{"formula": "tetragonal CrN", "sg": "I4/mmm", "measured": "CrN (NaCl type): ordered moment = 2.4 μB (for Cr, low temperature, neutron diffraction)", "xc": "r²SCAN", "maximum spin magnetic moment on a single atom [Bohr magnetons]": 2.442}
{"formula": "orthorhombic Ca₃FeN₃", "sg": "Cmcm", "xc": "HISS", "maximum spin magnetic moment on a single atom [Bohr magnetons]": 2.433}
{"formula": "TlCrVI6", "sg": "P312", "case": "(11-20) surface, 14.2 Å film", "xc": "r²SCAN", "maximum spin magnetic moment on a single atom [Bohr magnetons]": 3.336}
{"formula": "CuAgMnSiS4", "sg": "I-4", "xc": "WC", "maximum spin magnetic moment on a single atom [Bohr magnetons]": 4.140}
{"formula": "orthorhombic MnWO₄", "sg": "Cmcm", "measured": "MnWO4 (wolframite, monoclinic P2/c): ordered moment = 4.5 μB (for Mn, 9 K, neutron diffraction)", "xc": "r2SCAN+rVV10", "remark": "not the ground state", "maximum spin magnetic moment on a single atom [Bohr magnetons]": 4.353}
{"formula": "tetragonal Cs₂NiCl₅", "sg": "I4mm", "xc": "LDA", "maximum spin magnetic moment on a single atom [Bohr magnetons]": 0.600}
{"formula": "orthorhombic TaRu₃Co₂Al₄", "sg": "Amm2", "xc": "PBEsol", "remark": "doubtful", "maximum spin magnetic moment on a single atom [Bohr magnetons]": 0.131}
{"formula": "WTiV2O8", "sg": "Cmmm", "xc": "HSE06", "maximum spin magnetic moment on a single atom [Bohr magnetons]": 1.779}
{"formula": "hexagonal AmCl₃", "sg": "P6₃/m", "xc": "LDA", "maximum spin magnetic moment on a single atom [Bohr magnetons]": 5.837}
{"formula": "rhombohedral CrGaB₂O₆", "sg": "R3̄", "xc": "WC", "maximum spin magnetic moment on a single atom [Bohr magnetons]": 2.696}
{"formula": "(010)-oriented monoclinic Sr₂UCu₂S₅ surface", "sg": "C2/m", "case": "7.8 Å film", "xc": "HSE12", "maximum spin magnetic moment on a single atom [Bohr magnetons]": 2.434}
{"formula": "monoclinic CsKMgPb", "sg": "P2₁/m", "case": "lithium incorporated on the magnesium sublattice (Li_Mg), 1 in 8", "xc": "r²SCAN", "remark": "doubtful: the result may have an error that comes from the set-up or the analysis", "maximum spin magnetic moment on a single atom [Bohr magnetons]": 0.139}
{"formula": "(010)-oriented monoclinic Cu₃O₂F₂ surface", "sg": "P2₁/c", "case": "6.0 Å film", "xc": "PBEsol", "remark": "doubtful: two programs disagree under PBEsol", "maximum spin magnetic moment on a single atom [Bohr magnetons]": 0.448}
{"formula": "rhombohedral Cu₃P₂O₈", "sg": "R3", "measured": "Cu3P2O8 (P-1): ordered moment = 0.68 μB (for Cu)", "xc": "PBEsol", "remark": "not the ground state", "maximum spin magnetic moment on a single atom [Bohr magnetons]": 0.622}
{"formula": "cubic Ba₂LaRhO₆", "sg": "Fm3̄m", "case": "chlorine incorporated on the oxygen sublattice (Cl_O), 1 in 18", "xc": "PBEsol", "maximum spin magnetic moment on a single atom [Bohr magnetons]": 0.896}
{"formula": "rhombohedral LaAlO₃", "sg": "R3̄c", "case": "tantalum incorporated on the aluminum sublattice (Ta_Al), 1 in 8", "xc": "CAM-B3LYP", "remark": "doubtful: differences from other cells or methods may come from unequal k-meshes, smearings or other settings", "maximum spin magnetic moment on a single atom [Bohr magnetons]": 1.234}